Computed values

| formula | space group | theory | bulk modulus [GPa] | experiment |
|---|---|---|---|---|
| In2S3 | R-3m | LDA | 47 | In2S3 (I41/amd): bulk modulus 57 GPa (powder, 300 K, synchrotron X-ray diffraction in a diamond anvil cell) |
| In2AlAs3 | I-4m2 | GGA-PBEsol | 61 | - |